Calculations on rocksalt zirconium mononitride (+2.4% isotropic strain within the (001) plane) with PET-OMAD-S (machine-learned potential) yield an energy relative to the unstrained cell of 22.75 meV/atom and a mean in-plane stress, positive in tension of 12.21 GPa.
With r²SCAN, we obtain for vacancy-ordered double perovskite cesium hexaiodoplatinate a density of 5.244 g/cm³, a mean distance to the nearest neighbour of 3.010 Å, a lattice constant a of 11.57 Å and a mean distance from the Pt site to its 6 nearest neighbours of 2.701 Å. Measurements on it find a = 11.158 Å (diffraction).
With PET-OMAD-S (machine-learned potential), we obtain for PtTe [P42/mmc, no. 131] a volume of 26.3 Å³ per atom. In experiments on PtTe (P63/mmc), the volume is 19.93 Å³/atom (diffraction).
Calculations on In2Ni3S2 [R-3m, no. 166] with MACE-MPA-0 (machine-learned potential) yield a formation energy of -0.42 eV per atom.
With PBEsol, we obtain for Al2YScN4 [R3m, no. 160] a shear modulus (Hill average) of 135.1 GPa, a Young's modulus (Hill average) of 334.4 GPa, an elastic constant C11 of 394.7 GPa, an elastic constant C12 of 133.9 GPa and an elastic constant C13 of 93.37 GPa.
With r²SCAN, we obtain for 8H-silicon carbide [P63mc, no. 186] (P63mc starting geometry (form 2)) a volume of 10.4 Å³ per atom. When it is measured, the volume is 10.34 Å³/atom (8-layer polytype, diffraction).
Calculations on AgLi [Pm-3m, no. 221] (at the lattice parameters of MgAg) with PBEsol (remark: without LO-TO splitting) yield a highest zone-center phonon of 263 cm⁻¹.
With r²SCAN, we obtain for CsCl-type RuSi [Pm-3m] an electron-phonon coupling constant λ of 0.159 and an electrons' mean free path at 300 K of 42.17 nm.
Calculations on hexagonal palladium monotelluride with PBE yield a volume of 22.3 Å³ per atom. As measured, it has a volume of 21.17 Å³/atom (diffraction).
With PBEsol, we obtain for zincblende zinc(II) oxide a formation energy of -1.48 eV per atom. Experimentally, ZnO (zincite, P63mc) has a formation enthalpy of -348.28 kJ/mol, or -1.8048 eV/atom (298 K).
With PBEsol, we obtain for zincblende cadmium telluride [F-43m, no. 216] (uniaxial ε_[001] = +3%, ε_⊥ = 0) a mean distance to the nearest neighbour of 2.844 Å, a shortest distance from Cd to its first shell of neighbours of 2.844 Å and a longest distance from Cd to its first shell of neighbours of 2.844 Å.
With r²SCAN, we obtain for TiTaC2 [P4/mmm] an elastic constant C13 of 120.5 GPa, an elastic constant C33 of 686.9 GPa, an elastic constant C44 of 208.9 GPa, a Drude plasma energy (mean over directions) of 6.431 eV, a Drude plasma energy (in the basal plane) of 6.418 eV and a Drude plasma energy (along c) of 6.457 eV.
Calculations on B2NAs [P-4m2] (-1% biaxial strain in the (100) plane) with GFN1-xTB (tight binding) yield an energy relative to the unstrained cell of 3.292 meV/atom and a mean in-plane stress, positive in tension of -5.602 GPa.
With HSE06@PBE, we obtain for aluminium sulphide (Al2S3) [Cc, no. 9] (at the lattice parameters of Ga2S3) a calculated smallest direct gap of 4.022 eV. Measurements on unstrained Al2S3 (P61) find a band gap of 4.1 eV.
Calculations on PtGa3 [Pm-3n, no. 223] with PBEsol yield a lowest optical phonon at the zone centre (negative if imaginary) of 44.15 cm⁻¹.
With PET-OMAD-S (machine-learned potential), we obtain for TaHf2C2N [P3m1, no. 156] a lowest optical phonon at the zone centre (negative if imaginary) of 99.42 cm⁻¹.
With PBEsol, we obtain for HfLu2B6 [R-3m, no. 166] a density of states within about 0.4 eV of the Fermi level of 0.233 states/eV per atom, an energy of mixing from LuB2 and HfB2 in the P6/mmm structure of 1.568 meV/atom, a shear modulus (Hill average) of 210.9 GPa, a Young's modulus (Hill average) of 475.9 GPa, a highest zone-centre vibration of the computed cell of 762.5 cm⁻¹ and a Poisson's ratio (Hill average) of 0.128.
With PBEsol, we obtain for Ti2TaHfN4 [I-4m2, no. 119] a phonon-limited resistivity at 300 K of 24.3 μΩ cm.
Calculations on dicopper oxide (Cu2O) [Pn-3m, no. 224] (ε_[001] = +0.5%, uniaxial) with GW (G₀W₀@PBEsol) yield a calculated band gap of 1.29 eV. Measurements on unstrained Cu2O (cuprite, Pn-3m) find a band gap of 2.2 eV.
With HSE06, we obtain for Al2BP3 [P3m1, no. 156] a calculated smallest direct gap of 2.065 eV.
Calculations on anatase titania [I41/amd, no. 141] (+2% (001) biaxial strain, out-of-plane dimension fixed) with GW (G₀W₀@PBE) yield a calculated smallest direct gap of 3.764 eV. Experiment gives unstrained TiO2 (anatase, I41/amd) a smallest direct gap of 3.98 eV (experiment quoted from earlier work).
Calculations on zincblende zinc(II) selenide with rSCAN yield an electron effective mass of 0.12 electron masses. As measured, ZnSe (F-43m) has an electron mass of 0.134 m_e.
Calculations on TaNb3 [P4/mmm] with PBEsol yield a resistivity times mean free path, ρλ (in the basal plane) of 4.241 10⁻¹⁶ Ω m² and a resistivity times mean free path, ρλ (along c) of 4.156 10⁻¹⁶ Ω m².
Calculations on alpha-gallium(III) nitride (-1.5% isotropic strain within the (0001) plane) with AM05 yield an energy relative to the unstrained cell of 7.199 meV/atom and a mean in-plane stress, positive in tension of -6.773 GPa.